MoAg2O4 (space group Fd-3m) | revTPSS | formation energy -1.04 eV per atom; vs experiment: formation enthalpy -840.6 kJ/mol (298.15 K)
brucite MgO2H2 | RPBE, Reuss's bound, as under hydrostatic pressure (remark: it relaxed far from the starting structure) | bulk modulus 2 GPa; vs experiment: bulk modulus 39.6 GPa (brucite)
CuLaOSe (space group P4/nmm) | r2SCANh | computed least direct gap 2.61 eV; vs experiment: band gap 2.8 eV (direct)
Na2CdSnS4 (space group C2), on the r2SCAN+rVV10 structure | QSGW | computed band gap 4.26 eV
rock-salt LiCl (space group Fm-3m), with r2SCAN cell and atomic positions | mTASK | computed least direct gap 10.95 eV; vs experiment: band gap 9.4 eV (rock salt, mostly low-temperature values)
chalcopyrite InLiTe2 | r²SCAN | lattice constant a 6.496 Å | lattice constant c 12.663 Å; vs experiment: a = 6.398, c = 12.46 Å (chalcopyrite)
zinc-blende CuCl (space group F-43m) | BEEF-vdW | elastic constant C33 47.1 GPa | elastic constant C44 9.2 GPa | elastic constant C66 9.2 GPa; vs experiment: C44 14.5 GPa (sphalerite, 300 K)
YPtSb (space group F-43m) | r2SCANh | computed least direct gap 0.93 eV; vs experiment: band gap 0.16 eV (high-temperature resistivity)
TiAg2Cs2S4 (space group P4_2/mcm) | PBE | formation energy -1.03 eV per atom
Heusler GaHfNi2 | PBE+D3 | magnetic moment 0.00 μB per atom
α-Y | PBE | spin moment of Y 0.00 μB
ZnHoCsTe3 (space group Cmcm) | B3LYP (remark: 4f levels left out) | computed band gap 2.59 eV; vs experiment: band gap 2.12 eV (approximate value)